| crystal | symmetry | measured | theory | remark | V/N [Å³/atom] |
|---|---|---|---|---|---|
| rhombohedral BaSbO3 | #148 | - | PBEsol | - | 15.1 |
| triclinic Cu2SnSiF12 | #2 | - | HSE06 | - | 12.8 |
| trigonal Co2AgAl | #156 | - | PBEsol | - | 13.1 |
| tetragonal ScAlGeSe | #119 | - | TPSS | - | 20.3 |
| WSnS3Se | Imm2 | - | MACE-MPA-0 (machine-learned potential) | - | 23.0 |
| monoclinic Zr5NbC6 | #12 | - | PET-OMat-S (machine-learned potential) | - | 12.7 |
| Pt2ZnGe2 | P-3m1 | - | PBEsol | - | 16.6 |
| orthorhombic WRu2Ir | #63 | - | LDA | - | 13.8 |
| monoclinic Zr2WPdSi4 | #6 | - | SevenNet-0 (machine-learned potential) | doubtful: it relaxed to a cell whose proportions differ from the given one's by over 8% | 16.1 |
| monoclinic Zn3CdGe2Pb2As8 | #5 | - | PET-MAD-S 1.6 (machine-learned potential) | - | 25.2 |
| monoclinic Mo4WAl | #12 | - | PBEsol | - | 15.2 |
| orthorhombic NbAu2 | #63 | NbAu2 (P6/mmm): volume 16.89 Å³/atom (diffraction) | PET-MAD-S 1.6 (machine-learned potential) | - | 17.4 |